Simulation summary

Crystal & Symmetry & Case & Theory & Remark & Volume [Å³/atom] & experiment \\
\hline
half-Heusler ScPdSb & F-43m, No. 216 & - & DFT (r2SCAN) & - & 21 & - \\
Hf2SnSiO8 & I-4m2, No. 119 & under biaxial strain of +3% in the (001) plane & DFT (LDA) & - & 12 & - \\
Cd4S3Te & P3m1 & - & Stillinger-Weber (force field) & - & 27 & - \\
ordered Hg0.8Zn0.2Se & R3m, No. 160 & -1% [0001] uniaxial strain & MACE-MPA-0 (machine-learned potential) & - & 29 & - \\
CoPtNi2Si4 & Pm, No. 6 & under biaxial strain of -2% in the (010) plane & GFN1-xTB (tight binding) & doubtful: it relaxed to a cell whose proportions differ from the given one's by over 8% & 14 & - \\
SrCaF4 & R-3m & - & PET-MAD-S 1.6 (machine-learned potential) & - & 15 & - \\
Sn2SbTaO6 & P4/mmm & at 8 GPa & DFT (PBEsol) & - & 13 & - \\
zeta-FeZn13 & - & under biaxial strain of +1.5% in the (001) plane & AM05 & - & 13 & unstrained FeZn13 (C2/m): volume 14.66 Å³/atom (293 K, diffraction) \\
Pr2TiAlO6 & R-3, No. 148 & -0.5% [0001] uniaxial strain & DFT (PBE) & - & 11 & - \\
MnFePtNi & Pmmm, No. 47 & - & DFT (PBE) & - & 13 & - \\
Zr2AlN MAX phase & - & - & DFT (PBE) & - & 17 & - \\
BaSrZr2O6 & P4/mmm & +2.4% uniaxial strain along [001] & DFT (PBEsol) & - & 15 & - \\
Sb2AlAs3 & P3m1, No. 156 & - & PET-OMAD-S (machine-learned potential) & - & 30 & - \\
perovskite potassium trifluoronickelate & - & - & DFT (PBEsol) & doubtful & 12 & - \\
Ta2Nb2WSi5 & R-3m, No. 166 & - & PET-OMat-S (machine-learned potential) & - & 17 & - \\
Rb2CdF2Cl2 & P4/mmm & - & r2SCAN+D3(BJ) & - & 26 & - \\
SnO (tin(II) oxide) & Pmn21, No. 31 & +2% [001] uniaxial strain & PET-OMAD-S+D3(BJ) (machine-learned potential) & doubtful: it relaxed to a cell whose proportions differ from the given one's by over 8% & 17 & unstrained SnO (P4/nmm): volume 17.46 Å³/atom (diffraction) \\
NbWO4 & Cmmm, No. 65 & under biaxial strain of -2.4% in the (001) plane & PET-MAD-S 1.6 (machine-learned potential) & - & 11 & - \\
KLaTiO4 & P4/nmm, No. 129 & - & DFT (r2SCAN) & - & 14 & volume 14.20 Å³/atom (298 K, diffraction) \\
NbMoN2 & P63/mmc, No. 194 & under biaxial strain of -3% in the (0001) plane & DFT (PBE) & - & 10 & - \\
LiAlAs2O7 & C2, No. 5 & - & DFT (PBE) & - & 11 & - \\
NbWO5 & I4mm & - & DFT (PBEsol) & - & 18 & - \\
Bi6Te5Se & P3m1, No. 156 & - & PET-OMAD-S+D3(BJ) (machine-learned potential) & - & 31 & - \\
Ag2PbGeTe4 & Ama2, No. 40 & under biaxial strain of -0.8% in the (001) plane & DFT (r2SCAN) & - & 31 & - \\
Ge3Si3N8 & R3 & -2.4% uniaxial strain along [0001] & DFT (PBEsol) & - & 10 & - \\
InS (indium(II) sulfide) & C2/m, No. 12 & - & optB88-vdW & - & 24 & InS (Pnnm): volume 23.29 Å³/atom (diffraction) \\
vacancy-ordered double perovskite rubidium chloroplatinate & Fm-3m, No. 225 & - & PET-MAD-S 1.6 (machine-learned potential) & - & 28 & volume 26.81 Å³/atom (diffraction) \\
WC-type niobium(III) nitride & - & under 12 GPa & DFT (PBE) & - & 11 & NbN (P-6m2) at ambient pressure: volume 10.44 Å³/atom (diffraction) \\
AlB3N4 & C2/m, No. 12 & - & rVV10 & - & 9 & - \\
Ge3N4 (trigermanium tetranitride) & I-43d, No. 220 & -2.4% [110] uniaxial strain & MACE-MPA-0 (machine-learned potential) & - & 12 & - \\
Ba3Sn2Te7 & I4/mmm, No. 139 & under 0.5 GPa & MACE-MPA-0 (machine-learned potential) & - & 38 & - \\
CaAsO3 & Fm-3m, No. 225 & - & DFT (PBEsol) & - & 12 & - \\